DFT results

Crystal	Space group	Case	Method	Remark	Result	measured
IrCo2Ni	Pmmm	(110) surface, 8.4 Å film	r2SCAN meta-GGA	not the ground state	net magnetization 1.41 μB per atom	-
CoBi2SnO6	R3	neutral O vacancy (site 2 of 2), 30-atom cell	DFT (PBEsol)	-	mean outward displacement of first-shell atoms from the defect site -0.034 angstrom; maximum displacement of a host atom from its unrelaxed position 0.235 angstrom	-
InAl5N6	Cm	C substituting for N (site 1 of 6), 1 in 18	DFT (PBE)	-	M_tot per cell 0.999 μ_B; maximum site-projected spin moment 0.279 μ_B	-
Zn2STe	R3m	(11-20) surface, 4.0 Å film	revTPSS	-	ionization potential (IP) 5.75 eV	-
PaSO	F-43m	-	DFT (PBEsol)	-	electronic DOS in a window of about ±0.4 eV centered on the Fermi energy 1.509 states/eV per atom; highest phonon frequency at q = 0 for the cell used in the calculation 369.7 cm⁻¹	-
TiZrBa2O6	P4mm, no. 99	fluorine substituting for oxygen (F_O) (next to 1 Ti), 1/24 substitution	r2SCAN meta-GGA	doubtful	M_tot per cell 0.333 μ_B; maximum site-projected spin moment 0.047 μ_B	-
aluminium diboride (AlB2)	P6/mmm, no. 191	(11-20)-oriented surface, t_film = 6.0 Å	DFT (PBEsol)	-	surface energy 2.39 J/m2	-
AlGaNP	R3m	Se substituting for P, 1 in 7	DFT (PBEsol)	-	a-axis lattice constant 3.527 angstrom; c-axis lattice parameter 17.49 angstrom; mean distance between the dopant and its 4 nearest neighbours 2.414 angstrom; ΔV/V (per-atom volumes) 1.667 %	-
AlB5N6	P-62m, no. 189	-	r2SCAN+rVV10	-	bulk modulus K 135 GPa	-
Sn3HfS8	R-3m, no. 166	antimony substituting for sulfur (Sb_S) (next to 3 Sn), 1/32 substitution	optB88-vdW	-	M_tot per cell 1 μ_B; maximum site-projected spin moment 0.303 μ_B	-
gamma-P3N5	Imm2	(100) surface, 3.9 Å film	DFT (PBEsol)	doubtful: it includes the strain energy of another functional's geometry	surface energy 2.73 J/m2	-
AlGaN2(010) slab	Pmc21, no. 26	t_film = 11.0 Å	HSE06@PBE	-	electron affinity χ 3.28 eV	-
MgGeO3	R32	-	r2SCAN meta-GGA	-	V/N 9.6 Å³/atom	MgGeO3 (C2/c): volume = 10.88 Å³/atom (293 K, diffraction)
InLuAsCl	-	neutral indium antisite on the lutetium site (In_Lu) in a sheet, periodic cell with 36 atoms	WC	doubtful	electron affinity χ 4.79 eV	-
SnGeSeTe	Pmc21, no. 26	nanosheet, 2-layer-thick film	DFT (PBEsol)	-	computed energy band gap 0.65 eV	-
NaLaHfZrO6	I-4	-	MACE-MPA-0 (machine-learned potential)	doubtful: the cell and its end members may not have kept one structure	mixing enthalpy with respect to I-42m NaLaZr2O6 and I-42m NaLaHf2O6 0.338 meV per atom	-
BSbO4	I-4, no. 82	neutral lithium interstitial (Li_i), 24 atoms per supercell, pure elements as reference	DFT-LDA	doubtful: it includes the strain energy of another functional's geometry	E_form -2.72 eV	-
Ta2W2Mo	Fmm2	-	EAM (force field)	-	bulk modulus K 250 GPa	-
Al8P4Sb3As	R3m, no. 160	-	DFT (PBE)	-	hole effective mass (harmonic mean over directions) 0.238 m_0	-
AlGa3N2As2	Fmm2	-	revPBE+D3(BJ)	-	V/N 16.2 Å³/atom	-
RhThSi3	I4mm, no. 107	aluminum substituting for silicon (Al_Si) (4-fold site), 1/15 substitution	r2SCAN meta-GGA	-	a-axis lattice constant 4.254 angstrom; c-axis lattice parameter 9.765 angstrom; mean distance between the dopant and its 4 nearest neighbours 2.528 angstrom; ΔV/V (per-atom volumes) 0.635 %	-
MnP-type palladium monosilicide(100) slab	-	t_film = 8.3 Å	PET-OMat-S (machine-learned potential)	-	surface energy 1.37 J/m2	-
NaCl-type indium monophosphide(001) slab	-	t_film = 16.4 Å	RPBE	-	electron work function 4.55 eV	InP (zincblende, F-43m): work function = 4.65 eV
rock-salt silver monochloride	-	selenium substituting for chlorine (Se_Cl), 1/16 substitution	DFT (PBE)	-	substitutional energy 1.16 eV	-